In4PAs3 (R3m) | PBE+D3 | calculated band gap 0.0 eV
NiCoIrAl3 (P4mm) | PBE | density 8.593 g/cm³ | mean distance to the nearest neighbour 2.517 Å | lattice constant a 2.946 Å | lattice constant c 8.700 Å | mean distance from the Ir site to its 14 nearest neighbours 2.750 Å
NZP-type CaTi4P6O24, under uniaxial strain of +0.75% in the [0001] direction | PBEsol | lattice constant a 8.436 Å | lattice constant c 22.09 Å | density 2.933 g/cm³ | mean distance to the nearest neighbour 1.603 Å | shortest distance from Ca to its first shell of neighbours 2.422 Å | longest distance from Ca to its first shell of neighbours 2.422 Å [measured: unstrained CaTi4P6O24 (NaSiCON type, R-3): a = 8.375, c = 22.061 Å]
MnPd (P-6m2) | TPSS (remark: not the ground state) | density of states at the Fermi level 0.473 states/eV per atom | spin polarisation near the Fermi level -31.50 % | largest spin moment on one atom 3.919 μB [measured: MnPd (CuAuI type, P4/mmm): ordered moment 4.4 μB (for Mn, 298 K, neutron diffraction)]
NiFBr (R3m) | rev-vdW-DF2 | formation energy -1.0 eV per atom
Li2PbGeS4 (C2/m) | PBEsol | volume 19 Å³ per atom
LaNbO4 (P-4m2) | PBE (remark: doubtful) | mean electron effective mass 0.69 electron masses
HgGeAsBi (R3m) | PBE (remark: doubtful) | lattice constant c 23.30 Å
In2GaScAs4 (P3m1) | MACE-MPA-0+D3(BJ) (machine-learned potential) | volume 27 Å³ per atom
NaAgClBr (R3m) | PBE | lattice constant a 4.145 Å | lattice constant c 19.70 Å | density 4.184 g/cm³ | mean distance to the nearest neighbour 2.850 Å
In3Al5N8 (P3m1), +1.5% [1-100]/[0001] shear strain | GLLB-SC | calculated smallest direct gap 1.189 eV
Ta3Fe8Al (P3m1) | PBE | formation energy -0.2 eV per atom
fluorite-type LaH2 (Fm-3m), -0.75% uniaxial strain along [001] | PET-OMAD-S (machine-learned potential) | lowest optical phonon at the zone centre (negative if imaginary) 571.2 cm⁻¹
TiV3O8 (Pmmm) | PBE | density 4.482 g/cm³ | mean distance to the nearest neighbour 1.928 Å
yttrium hexaboride (Pm-3m) | PBEsol | density of states within about 0.2 eV of the Fermi level 0.121 states/eV per atom
AlB3N2Sb2 (Pmm2) | rVV10 | density 3.872 g/cm³ | mean distance to the nearest neighbour 1.738 Å | lattice constant a 2.683 Å | lattice constant b 6.341 Å | lattice constant c 8.342 Å | mean distance from the Sb site to its first shell of neighbours 2.447 Å
HfSnSi2O8 (I-4m2) | MACE-MPA-0 (machine-learned potential) | formation energy -2.8 eV per atom
Ti2IrCo5 (Amm2) | MACE-MPA-0 (machine-learned potential) | lowest optical phonon at the zone centre (negative if imaginary) 91.73 cm⁻¹
Ge2C3 (R3m), at 2 GPa | r2SCAN+rVV10 (remark: doubtful) | density of states within about 0.2 eV of the Fermi level 0.150 states/eV per atom
Ag2TaNbO6 (R-3) | PBEsol | mean electron effective mass 0.45 electron masses
Ga3Al5As8 (P3m1), ordered, space group P3m1, 25% unlike pairs | PBEsol+D3(BJ) (remark: doubtful: it includes the strain energy of another functional's geometry) | formation energy -0.3 eV per atom
CsBa2AsCl2 (P-6m2), under uniaxial strain of +2.25% in the [11-20] direction | vdW-DF-C09 | energy relative to the unstrained cell 1.448 meV/atom | uniaxial stress, positive in tension 0.565 GPa
CdHg4S5 (P3m1) | Stillinger-Weber (force field) (remark: without LO-TO splitting) | highest zone-center phonon frequency 369 cm⁻¹
lanthanum scandate (P63/mmc), under uniaxial strain of +3% in the [0001] direction | MACE-MPA-0 (machine-learned potential) | volume 15 Å³ per atom [measured: unstrained LaScO3 (Pnma): volume 13.31 Å³/atom (diffraction)]
chalcopyrite magnesium silicon nitride | PBE | lattice constant a 4.623 Å | lattice constant c 8.078 Å | density 3.093 g/cm³ | mean distance to the nearest neighbour 1.849 Å [measured: MgSiN2 (Pna21): density 3.12 g/cm³ (X-ray density, X-ray powder diffraction)]
RuNbO4 (Cmmm), (100) in-plane biaxial strain of +2.4% | PBE | volume 12 Å³ per atom
magnesium antimonide (P-3m1), (0001) in-plane biaxial strain of -0.75% | PBEsol | lowest optical phonon at the zone centre (negative if imaginary) 76.79 cm⁻¹
In3GaN4 (Pm), (001) in-plane biaxial strain of +2% | r2SCAN | calculated smallest direct gap 0.207 eV
InGaN2 (P-4m2) | PBE | bulk modulus 141 GPa
Y4Te3 (R-3m) | LDA | formation energy -1.2 eV per atom
chalcopyrite copper indium diselenide (I-42d), (001) in-plane biaxial strain of +1.5% | PBEsol | strain normal to the (001) plane -2.019 %
Ga3AlAs4 (Cm), under uniaxial strain of +3% in the [001] direction | PET-OMat-S (machine-learned potential) | energy relative to the unstrained cell 5.879 meV/atom | uniaxial stress, positive in tension 2.654 GPa